DFT results

[r²SCAN] C2 Ge1 Si7 (#160): density of electronic states g(E) within roughly 0.2 eV on either side of the Fermi level = 0.070 states/eV per atom, arithmetic mean of the Voigt and Reuss shear moduli = 73.77 GPa, VRH Young's modulus = 181.0 GPa, C11 = 192.3 GPa, C12 = 51.22 GPa, C13 = 59.28 GPa
[PET-OMat-S (machine-learned potential)] NaAlPH (P63mc): wavenumber of the lowest-lying optical phonon at the Brillouin zone centre (negative if imaginary) = 73.36 cm^-1
[HSE06] Cs1 H2 K1 (#160) (remark: without LO-TO splitting): highest optical phonon frequency at Γ = 747 cm^-1
[r2SCAN+D3(BJ)-ATM] C3 Ta5 V1 (#156): V/N = 13.3 Å³ per atom
[BEEF-vdW] As1 Mo2 P1 (#44), in the unit cell of Ta2AsP: density of electronic states g(E) within roughly 0.2 eV on either side of the Fermi level = 0.772 states/eV per atom, mean Fermi velocity ⟨v_F⟩ = 3.107 10⁵ m/s
[DD-r2SCANH] Ge1 Se4 Sn1 (#5): calculated energy band gap = 2.43 eV
[GFN1-xTB (tight binding)] Al3 As6 Ga2 Sb1 (#156): wavenumber of the lowest-lying optical phonon at the Brillouin zone centre (negative if imaginary) = -39.93 cm^-1
[MACE-MPA-0 (machine-learned potential)] Co1 Ge2 Hf2 Zn1 (#156): V/N = 16.2 Å³ per atom
[HSE06] Ge1 Ni1 Ti1 (#62), biaxially strained by +0.75% in the (001) plane (remark: doubtful: the gap is so narrow that the bands may be crossed or inverted): calculated lowest direct band-gap energy E_dir = 0.363 eV
[HSE06] As1 Be4 Li4 P3 (#44) (remark: without LO-TO splitting): highest optical phonon frequency at Γ = 717 cm^-1
[mBEEF] Pt1 Se6 Sn2 (#148) (remark: doubtful: it includes the strain energy of another functional's geometry): formation energy from the elements = -0.32 eV/atom
[r2SCAN+D3(BJ)-ATM] titania-II (#60), +2.4% uniaxial deformation along [010]: calculated energy band gap = 3.01 eV [measured: TiO2 (Pbcn): band gap 3.18 eV (powder, nanostructure, valence-loss EELS and UV-VIS diffuse reflectance)]